When the CaSeO<sub>4</sub> (001) surface (I4<sub>1</sub>/a, tetragonal) (5.8 Å film) is calculated with PBE, the surface energy is 0.34 J/m².
When the Li<sub>4</sub>PH (001) surface (I4<sub>1</sub>/a, tetragonal) (15.1 Å film) is calculated with MS2, the calculated smallest direct gap is 1.803 eV.
We ran TPSS on the (010) surface of Ge2STe (Cm) (6.0 Å film) and found that its electron affinity is 4.14 eV.
When a two-dimensional structure of MoSeTe (P-3m1, trigonal) (4 layers) is calculated with PBE+D3(BJ), the cleavage energy is 0.65 J/m².
We ran RPBE on the NbVO<sub>5</sub> (010) surface (Cm, monoclinic) (3.7 Å film) (remark: doubtful: it includes the strain energy of another functional's geometry) and found that its surface energy is 0.34 J/m².
When NaSnN (P6<sub>3</sub>mc, hexagonal) is calculated with HSE06, the calculated smallest direct gap is 2.267 eV.
When Ti substituting for Y in NaYF4 (R-3m) (1 in 4) is calculated with LDA, the substitution energy is 3.98 eV.
We ran PBE on ZnTiO<sub>3</sub> (Pna2<sub>1</sub>, orthorhombic) and found that its bulk modulus is 60 GPa.
We ran PW91 on the TaNbAsP (010) surface (Imm2, orthorhombic) (5.1 Å film) and found that its density of states within about 0.2 eV of the Fermi level is 0.970 states/eV per atom.
When P substituting for Ge (site 4 of 6) in Ge6Si (C2/m) (1 in 36) is calculated with PBE (remark: doubtful), the substitution energy is 0.31 eV.
We ran PBE on a lanthanum dopant on a barium site in Ba<sub>2</sub>NbTiO<sub>6</sub> (P4/mmm, tetragonal) (12.5% La) and found that its density of states within about 0.4 eV of the Fermi level is 0.249 states/eV per atom.
Measurements on Cu (Fm-3m) find a mean surface energy of 1.72 J/m² (polycrystal). We ran LDA (VWN) on the 4H-Cu (0001) surface (P6<sub>3</sub>/mmc, hexagonal) (10.3 Å film) (remark: doubtful: it includes the strain energy of another functional's geometry) and found that its surface energy is 1.82 J/m².
When the (100) surface of C54 TiGe2 (Fddd) (5.1 Å film) is calculated with PW91, the density of states within about 0.2 eV of the Fermi level is 0.504 states/eV per atom.
Experimentally, FeNi3 (Pm-3m) has an ordered moment of 2.97 μB (Cu3Au type (L1_2), for Fe, 298 K, neutron diffraction and magnetization). When L12 FeNi<sub>3</sub> is calculated with BLYP, the density of states at the Fermi level is 0.749 states/eV per atom, the mean Fermi velocity is 2.809 10⁵ m/s, the spin polarisation near the Fermi level is -60.91 % and the largest spin moment on one atom is 2.794 μB.
We ran PBE on an aluminum dopant on a scandium site in ScInN<sub>2</sub> (R-3m, rhombohedral) (1 in 7) and found that its substitution energy is 2.10 eV.
When the NbNiSi (101) surface (P4<sub>2</sub>/mmc, tetragonal) (9.9 Å film) is calculated with AM05, the work function is 3.06 eV.
We ran PBE on the (100) surface of CaHfO2Te (I4mm) (5.7 Å film) and found that its mean distance to the nearest neighbour is 2.270 Å, its distance between the film's outermost nuclei is 4.436 Å and its shortest distance between two atoms is 2.005 Å.
We ran PBE on a neutral C vacancy in Zr4C3N (Pm-3m) (32-atom cell) and found that its density of states within about 0.4 eV of the Fermi level is 0.235 states/eV per atom.
When In substituting for Mg in antifluorite Mg2Ge (Fm-3m) (1 in 16) is calculated with PBE (remark: doubtful), the substitution energy is 0.83 eV.
When HfN (Fm-3m) is measured, the volume is 11.53 Å³/atom (diffraction). When rock salt HfN is calculated with r2SCAN, the volume is 11.6 Å³ per atom.
We ran PBEsol on MnFe2Ni (P4/mmm) and found that its magnetic moment is 0.00 μB per atom.
When Ba2SrTi3O9 (P-3m1) is calculated with rigid-ion Morse (force field), the elastic Debye temperature is 563.7 K.
When the CaBe<sub>2</sub>Ge<sub>2</sub> (100) surface (P4/nmm, tetragonal) (4.0 Å film) is calculated with PBE, the work function is 3.79 eV.
When a (001) film of MgAg2 (about 10 Å thick ({0001} on the underlying hexagonal axes), with Sn for the outermost Ag) is calculated with PBEsol, the mean distance to the nearest neighbour is 2.811 Å, the height between the outermost atoms is 7.782 Å and the distance from a replaced site to the nearest atom of the rest of the film is 2.887 Å.
We ran PBEsol on a neutral Mn vacancy (next to 4 I and 2 Se) in MnSbSe2I (C2/m) (30-atom cell) and found that its net spin moment of the cell is 23 μB and its largest spin moment on one atom is 4.022 μB.
Measurements on undoped Sr2MgWO6 (I4/m) find an optical gap of 3.6 eV (onset of absorption, approximate). When neutral strontium on the magnesium site in tetragonal Sr<sub>2</sub>MgWO<sub>6</sub> (40-atom cell) is calculated with HSE06@PBE, the calculated widest gap near the Fermi level is 4.734 eV and the calculated gap between filled and empty levels is 4.734 eV.
When the W<sub>2</sub>MoSi<sub>6</sub> (001) surface (C222, orthorhombic) (19.8 Å film) is calculated with PBEsol, the work function is 4.29 eV.
In experiments on SnO2 (P42/mnm), the band gap is 3.6 eV (n-type). We ran HSE06@PBE on the (100) surface of rutile SnO2 (P42/mnm) (9.5 Å film) and found that its calculated band gap is 3.08 eV.
When the (110) surface of B2 HfCo (Pm-3m) (11.2 Å film) is calculated with PBE (remark: doubtful), the magnetic moment is 0.00 μB per atom.
When the LaYSb<sub>2</sub> (11-20) surface (R-3m, rhombohedral) (9.0 Å film) is calculated with PBE, the surface energy is 0.94 J/m².
We ran LDA on a two-dimensional structure of ScInSe<sub>3</sub> (P3m1, trigonal) (2 layers) (remark: doubtful: the k-mesh, or the interpolation on it, may be too coarse) and found that its work function is 3.89 eV.
We ran PBEsol on a neutral vacancy on the nitrogen sublattice (site 3 of 3) in Al<sub>5</sub>GaN<sub>6</sub> (P31m, trigonal) (36-atom cell) and found that its mean outward shift of the defect site's first shell of neighbours is -0.031 Å and its largest shift of a host atom is 0.057 Å.